Simulation summary

We ran DFT (PBE) on the (110) surface of chalcopyrite ZnSnP2 (I-42d) (6.0 Å film) and found that its calculated minimum vertical band gap is 0.627 eV. When bulk ZnSnP2 (I-42d) is measured, the band gap is 1.66 eV (298 K, direct).
We ran PBE0@PBE on an atomically thin sheet of BiSbI$_{6}$ (P312, no. 149) (2 layers) and found that its calculated minimum vertical band gap is 3.404 eV.
When the AlGaInN$_{3}$ (11$\bar{2}$0) surface (P3m1, no. 156) (6.6 Å film) is calculated with HSE06@PBE, the calculated minimum vertical band gap is 2.154 eV.
When ordered GaTe$_{0.5}$Se$_{0.25}$S$_{0.25}$ (Pm, no. 6) is calculated with HSE06@PBE, the calculated minimum vertical band gap is 1.178 eV.
When wurtzite boron monophosphide is calculated with HSE06@PBE, the calculated minimum vertical band gap is 3.594 eV. Experimentally, BP (F-43m) has a smallest direct gap of 4.25 eV (film, photo- and electroreflectance).
When AlInO$_{3}$ (R3m, no. 160) is calculated with DFT (PBE), the calculated minimum vertical band gap is 2.280 eV.
We ran DFT (PBE) on bismuth orthotantalate (I4$_{1}$/amd, no. 141) and found that its calculated minimum vertical band gap is 3.430 eV. Experiment gives BiTaO4 (P-1) a band gap of 3.06 eV (powder, UV-vis diffuse reflectance).
When a sheet of Bi2OS2 (P4/nmm) (1 layer) is calculated with HSEsol, the calculated minimum vertical band gap is 1.231 eV. When bulk Bi2OS2 (tetragonal layered, CeOBiS2 type, P4/nmm) is measured, the band gap is 0.99 eV (powder, diffuse reflectance).
We ran HSE06+D3(BJ) on chalcopyrite CGSe (I$\bar{4}$2d, no. 122) and found that its calculated minimum vertical band gap is 1.108 eV. As measured, it has a band gap of 1.66 eV (chalcopyrite).
When a thin film exposing the (001) face of InSc$_{2}$N$_{3}$ (about 10 Å thick ({110} on the underlying cubic axes)) is calculated with HSE06 hybrid DFT, the calculated minimum vertical band gap is 1.625 eV.
When an atomically thin sheet of 1T-hafnium(IV) selenide (4 layers) is calculated with DFT (PBE), the calculated minimum vertical band gap is 1.380 eV. As measured, bulk HfSe2 (1T, P-3m1) has a smallest direct gap of 2.02 eV (reflectivity).
When the HfNb$_{2}$O$_{6}$ (001) surface (P4$_{2}$/mnm, no. 136) (4.5 Å film) is calculated with HSE06 hybrid DFT, the calculated minimum vertical band gap is 3.123 eV.
We ran DFT (PBEsol) on the (11-20) surface of CuPt-ordered In2AsSb (R3m) (4.5 Å film) and found that its calculated minimum vertical band gap is 1.481 eV. As measured, InAs0.50Sb0.50 (alloy, zinc blende, F-43m) has a band gap of 0.11 eV (film, 5 K, magneto-infrared transmission).
When ordered WSe$_{1.5}$Te$_{0.5}$ (C2/m, no. 12) is calculated with LAK, the calculated minimum vertical band gap is 1.409 eV.
We ran HSE06 hybrid DFT on the zinc tin nitride (11$\bar{2}$0) surface (P3m1, no. 156) (6.8 Å film) and found that its calculated minimum vertical band gap is 0.799 eV.
We ran r2SCAN meta-GGA on zinc-blende cadmium monosulfide and found that its calculated minimum vertical band gap is 1.532 eV. Measurements on CdS (F-43m) find a band gap of 2.42 eV (sphalerite, 298 K).